Calculated properties

Task: estimate the PBEsol+DMFT result for TiGe (No. 62) (in the ZrGe lattice).
Answer: largest lasting moment of a d shell in the paramagnet 0.115 μB, largest instantaneous moment of a d shell 1.657 μB and mass enhancement of the quasiparticles 1.212

Q: What does r2SCAN meta-GGA give for Sc2Mn2Ni3Ru (Fmmm)?
A: The density of states within about 0.2 eV of the Fermi level is 0.389 states/eV per atom, the spin polarisation near the Fermi level is -14.87 % and the largest spin moment on one atom is 3.936 μB.

Task: estimate the r²SCAN+rVV10 result for Pt₂TiS₃Se₃ (No. 156).
Answer: calculated smallest direct gap 0.391 eV

Q: What does r²SCAN+D3(BJ) give for Pt₃SnS₈ (No. 12)?
A: The volume is 19.8 Å³ per atom.

Q: What does r2SCAN meta-GGA give for ZnMg₂SSe₂ (No. 44)?
A: The volume is 23.9 Å³ per atom.

Q: What does DFT (PBEsol) give for NiSi (Pmmn) (+4.5% shear strain between [010] and [100]) (remark: without LO-TO splitting)?
A: The top optical phonon is 418 cm⁻¹.
As measured, NiSi (Pnma) has a highest zone-centre phonon of 398 cm⁻¹ (film, Raman scattering at room temperature).

Q: What does HSE06 hybrid DFT give for Pb₂Si₅C (No. 35)?
A: The density of states within about 0.2 eV of the Fermi level is 0.250 states/eV per atom.

Q: What does DFT (PBEsol) give for CuPtTi (No. 129)?
A: The density of states within about 0.2 eV of the Fermi level is 0.412 states/eV per atom, the Drude plasma energy (mean over directions) is 4.066 eV, the Drude plasma energy (in the basal plane) is 4.447 eV, the Drude plasma energy (along c) is 3.168 eV, the resistivity times mean free path, ρλ (mean over directions) is 14.77 10⁻¹⁶ Ω m² and the resistivity times mean free path, ρλ (in the basal plane) is 12.64 10⁻¹⁶ Ω m².

Q: What does r²SCAN+rVV10 give for CoPt3 (Pm-3m) (+3% biaxial strain in the (001) plane, other dimensions held) (remark: doubtful: the run may have ended in a false, metastable or unconverged electronic or spin state)?
A: The net moment is 0.85 μB per atom.
Experimentally, unstrained Co0.25Pt0.75 (Pm-3m) has a saturation moment per atom of 0.7 μB.

Task: estimate the DFT (PBEsol) result for RhRu₃ (No. 221).
Answer: longitudinal speed of sound in a polycrystal 7.042 km/s, transverse speed of sound in a polycrystal 4.153 km/s and elastic Debye temperature 577.1 K

Q: What does r2SCAN meta-GGA give for NiCu₂ScB (No. 123) (in the ScIr₂NiB lattice)?
A: The density of states within about 0.2 eV of the Fermi level is 0.529 states/eV per atom and the largest spin moment on one atom is 0.000 μB.

Q: What does DFT (PBEsol) give for AuCu₂ (No. 63)?
A: The calculated band gap is 0.00 eV.

Q: What does PET-MAD-S 1.6 (machine-learned potential) give for Pd₂ScMg₂ (No. 12)?
A: The volume is 17.6 Å³ per atom.

Task: estimate the DFT (PBEsol) result for SnSi₃ (No. 115) (at 1 gigapascals).
Answer: lowest optical phonon at the zone centre (negative if imaginary) 85.51 cm⁻¹, mean lattice thermal conductivity at 300 K 48.97 W/(m K), lattice thermal conductivity across the c axis at 300 K 54.08 W/(m K), lattice thermal conductivity along the c axis at 300 K 38.76 W/(m K) and mean lattice thermal conductivity at 300 K with a single isotope of each element 54.75 W/(m K)

Task: estimate the DFT (PBEsol) result for Ag₂PtPd₃S₆ (No. 164).
Answer: volume 17.8 Å³ per atom

Task: estimate the PET-OMAD-S (machine-learned potential) result for Mg4SnSiO8 (F-43m).
Answer: lowest optical phonon at the zone centre (negative if imaginary) 154.8 cm⁻¹, mean lattice thermal conductivity at 300 K 10.61 W/(m K) and mean lattice thermal conductivity at 300 K with a single isotope of each element 10.83 W/(m K)

Q: What does PET-OMat-S (machine-learned potential) give for Cu₂LaCaAs₂ (No. 164)?
A: The bulk modulus is 72 GPa.

Task: estimate the r²SCAN+rVV10 result for AuSnSb (Pmn21).
Answer: density of states within about 0.2 eV of the Fermi level 0.358 states/eV per atom

Task: estimate the DFT (PBEsol) result for Cd₅MgS₂Te₄ (No. 156) (at 3 gigapascals).
Answer: volume 28.9 Å³ per atom

Q: What does r2SCAN meta-GGA give for HfAg₃LiSe₄ (No. 215)?
A: The calculated band gap is 1.64 eV.

Q: What does optB88-vdW give for Zn₂NiRh (No. 139)?
A: The density of states within about 0.4 eV of the Fermi level is 0.420 states/eV per atom.

Task: estimate the r2SCAN meta-GGA result for Zn₂Hf (No. 191).
Answer: energy of formation -0.27 eV per atom

Task: estimate the r2SCAN meta-GGA result for Zn₃Mg₂S₅ (No. 119) (in the Mg₂Zn₃Se₅ lattice).
Answer: calculated smallest direct gap 2.458 eV

Q: What does r2SCAN meta-GGA give for V4GaGeC2 (P-6m2)?
A: The resistivity at 300 K is 20.8 μΩ cm.

Task: estimate the DFT (PBEsol) result for TaNb (Fd-3m).
Answer: bulk modulus 196 GPa

Task: estimate the PET-OMat-S (machine-learned potential) result for HfNbTa₂N₄ (No. 25) (remark: without LO-TO splitting).
Answer: top optical phonon 589 cm⁻¹

Q: What does PBEsol+DMFT give for WMoPt4 (P4/mmm)?
A: The largest lasting moment of a d shell in the paramagnet is 0.108 μB, the largest instantaneous moment of a d shell is 1.772 μB and the mass enhancement of the quasiparticles is 1.037.

Q: What does TASK give for zinc-blende SiGe (ε_biax = +0.5% in the (111) plane)?
A: The calculated band gap is 1.09 eV.
Experiment gives Si0.5Ge0.5 (alloy, amorphous) an optical gap of 1.43 eV (film, hydrogenated a-Si,Ge:H, about 50 at.% Ge, magnetron sputtered, Tauc plot).

Task: estimate the r²SCAN-L result for TaNb2 (Fd-3m).
Answer: energy of formation 0.11 eV per atom

Q: What does DFT (PBEsol) give for Mo₄NbV (No. 164) (remark: without LO-TO splitting)?
A: The top optical phonon is 288 cm⁻¹.

Task: estimate the MACE-MPA-0 (machine-learned potential) result for VNbTa₄C₃ (No. 156).
Answer: bulk modulus 261 GPa

Q: What does r2SCAN meta-GGA give for TaPd2 (Immm) (+2.4% biaxial strain in the (001) plane)?
A: The lowest optical phonon at the zone centre (negative if imaginary) is 106.0 cm⁻¹.